compound	symmetry	case	functional	calculated lowest direct band-gap energy E_dir [eV]	experimental value
GaPO4	I-4, tetragonal	+3.6% [110] uniaxial strain	r2SCAN	5.711	unstrained GaPO4 (P3121): band gap 7.1 eV
Cd2SeTe	R3m	on the lattice of Hg2SeTe	HSE03	0.885	-
AlSc4InN6	C2/m, monoclinic	-	HSE06	2.832	-
InAl2P2As	Imm2, orthorhombic	-	PBEsol	1.135	-